| Crystal | Symmetry | System | Method | Remark | Result | lab value |
|---|---|---|---|---|---|---|
| Al3V3N8 | P-6 | C substituting for N (next to 3 V), 12.5% C | PBEsol | doubtful: the average over energy may be far from the value at the Fermi level itself, and can even change the other way | DOS within ~0.4 eV of EF 0.162 states/eV per atom | - |
| LiAg2 | P2/m | neutral Li vacancy, 24-atom cell, Li-rich | LDA | - | E_f 1.40 eV | - |
| MgZn₂O₃ | - | (010)-oriented film, slab thickness ca. 15 Å, Miller indices {110} in the underlying cubic lattice, Cd substitution at the outermost Zn positions | PBE | - | mean NN distance 1.997 Å; thickness excluding van der Waals radii 13.37 Å; distance from a substituent to the closest unsubstituted atom of the slab 2.108 Å | - |
| LiH | Fm-3m | - | r2SCAN | - | average volume per atom 8.2 Å^3/atom | volume 8.45 Å³/atom (diffraction) |
| trigonal TiZrS₃Se | P3m1, no. 156 | vanadium-for-Zr substitution, 1/4 substitution | rev-vdW-DF2 | doubtful | ΔE_sub 2.37 eV | - |
| cotunnite-type calcium hydride(010) | - | d_slab = 7.1 Å | PBE | - | surface energy per unit area 0.63 J m-2 | - |
| orthorhombic CoNiGeSi(010) | Pmc2₁, no. 26 | d_slab = 17.5 Å | PBEsol | - | surface energy per unit area 2.22 J m-2 | - |
| cubic NaLiSe(110) | F4̄3m, no. 216 | d_slab = 4.6 Å | PBEsol | doubtful: the cells may differ in a second way, such as a distortion that only some of them made, so their differences needn't come from the stated change | ionisation energy 4.34 eV | - |